Simulation summary

crystal  space group  case  measured  theory  remark  result
CuAu-ordered GaAlN2  P-4m2  -3% uniaxial strain along [001]  -  PBEsol  -  strain-induced change in total energy 4.912 meV per atom; σ_uniaxial (tensile > 0) -4.529 GPa
BaPbSn2O6  Amm2  (001) in-plane biaxial strain of +1%  -  PBEsol  -  calculated minimum vertical band gap 1.595 eV
ordered Cd0.5Zn0.5Te  R3m  (0001) in-plane biaxial strain of -3%  -  PBEsol  -  mean atomic volume 29.6 Å³ per atom
BiSbSeTe2  R3m  (0001) in-plane biaxial strain of +1.5%  -  PET-OMAD-S+D3(BJ) (machine-learned potential)  -  min. optical phonon freq. at Γ (imag. as negative) 50.32 cm⁻¹
Cd4SSe2Te  Pm  +2% biaxial strain in the (001) plane, other dimensions held  -  r²SCAN  -  mean nearest-neighbour (NN) spacing 2.658 angstrom; shortest bond length from Se to its first coordination sphere 2.655 angstrom; longest Se bond length in the first coordination shell 2.728 angstrom
hcp Au  P6_3/mmc  +5.4% shear, axes [1-100] and [0001]  -  EAM (force field)  -  strain-induced change in total energy 3.256 meV per atom; shear stress 1.148 GPa
BaSrZrTiO6  Pmmm  -  -  WC  -  formation enthalpy -3.44 eV/atom
CaMnBi2  I-4m2  -  -  PET-OMat-S (machine-learned potential)  -  compression modulus 40 GPa
Mn2Fe2Co  Cm  (001) in-plane biaxial strain of +2.4%  -  PBEsol  doubtful  DOS within ~0.2 eV of EF 1.462 states/eV per atom; spin polarization near the Fermi level -9.83 %; largest local magnetic moment (spin contribution) 1.373 μB; strain-induced change in total energy 14.54 meV per atom; mean biaxial stress (tension positive) 9.123 GPa
chalcopyrite CuInSe2  -  (100) in-plane biaxial strain of +1.6%  unstrained CuInSe2 (I-42d): volume 24.30 Å³/atom (293 K, diffraction)  LDA  -  mean atomic volume 24.2 Å³ per atom
L10 NiFe  -  -  Fe0.5Ni0.5 (alloy, Fm-3m): saturation moment per atom 1.69 μB (experimental value quoted from Swartzendruber et al.)  LAK  -  net magnetization 1.81 μ_B/atom
Au3La  P4/mmm  -  -  PBE  doubtful: the k-mesh, or the interpolation on it, may be too coarse  mean nearest-neighbour (NN) spacing 3.156 angstrom; a 4.463 angstrom; c 4.607 angstrom
NaLa2FeO6  R-3  (11-20) in-plane biaxial strain of +2%  -  HSE06  -  calculated band gap 2.34 eV
Na4SnO3  Cc  -0.8% biaxial strain in the (100) plane  -  r²SCAN  -  a 5.802 angstrom; b 16.46 angstrom; c 5.802 angstrom; ρ 3.295 g/cm^3; mean nearest-neighbour (NN) spacing 2.161 angstrom; shortest bond length from Sn to its first coordination sphere 2.026 angstrom
MgZnAl4O8  F-43m  -  -  MACE-MPA-0 (machine-learned potential)  -  polycrystalline longitudinal sound velocity 9.033 km s⁻¹; vt (polycrystal) 4.991 km s⁻¹; Debye temperature from elastic wave velocities 775.5 K
Zr2HfTiO8  Immm  -1.6% biaxial strain in the (001) plane  -  PET-MAD-S 1.6+D3(BJ) (machine-learned potential)  -  strain-induced change in total energy 12.20 meV per atom; mean biaxial stress (tension positive) -10.45 GPa
ordered In0.6Al0.4P  Imm2  -  -  PBEsol  -  formation enthalpy -0.35 eV/atom
BiSbS3  -  2D slab  -  PBEsol  doubtful  CBM depth below vacuum 5.33 eV
Co2MoVP4  P-6m2  -  -  LDA  -  mean atomic volume 12.4 Å³ per atom
InGaAsSb  R3m  +2% biaxial strain in the (0001) plane, other dimensions held  -  LDA  -  DOS within ~0.2 eV of EF 0.107 states/eV per atom; strain-induced change in total energy 7.859 meV per atom; mean biaxial stress (tension positive) 2.246 GPa
ferberite (FeWO4)  P2/c  no spin  -  PBEsol  doubtful: the average over energy may be far from the value at the Fermi level itself, and can even change the other way  DOS within ~0.4 eV of EF 0.621 states/eV per atom
PbTiTe3  -  sheet  -  LDA  -  DOS within ~0.2 eV of EF 0.543 states/eV per atom
AuCu2  I4/mmm  +1% uniaxial strain parallel to [110]  -  PBEsol  -  a 3.067 angstrom; ρ 13.47 g/cm^3; mean nearest-neighbour (NN) spacing 2.538 angstrom; shortest bond length from Cu to its first coordination sphere 2.488 angstrom; avg. transverse strain εT -0.337 %
Nb2CSb  P6_3/mmc  lattice fixed to that of Nb2CAs  -  AM05  -  DOS within ~0.2 eV of EF 0.421 states/eV per atom
RuO4  C2/c  -  -  HSEsol  -  calculated band gap 3.49 eV
Co2GeS2Se  P21  -  -  PET-OMat-S (machine-learned potential)  -  compression modulus 128 GPa
Ge2As2Te5  P-3m1  (0001) in-plane biaxial strain of -3%  -  LDA  -  strain-induced change in total energy 14.78 meV per atom; mean biaxial stress (tension positive) -2.586 GPa
Ir2Co5Ni  C2/m  -1.6% uniaxial strain parallel to [100]  -  PBEsol  -  net magnetization 1.09 μ_B/atom
FeCoPd  P3m1  +2% uniaxial strain along [0001], other dimensions held  -  MACE-MPA-0 (machine-learned potential)  -  strain-induced change in total energy 4.650 meV per atom; σ_uniaxial (tensile > 0) 5.489 GPa
Fe3Pt2Ni7  Pmmm  lattice fixed to that of Fe3Co2Ni7  -  PBE  -  DOS within ~0.4 eV of EF 0.906 states/eV per atom; spin polarization near the Fermi level -51.04 %; largest local magnetic moment (spin contribution) 2.889 μB
ordered PdGe0.5Si0.5  Pmc2_1  (001) in-plane biaxial strain of -3%  -  rev-vdW-DF2  -  DOS within ~0.2 eV of EF 0.233 states/eV per atom
InHgB2C2  P-3m1  -  -  LDA  -  calculated band gap 0.00 eV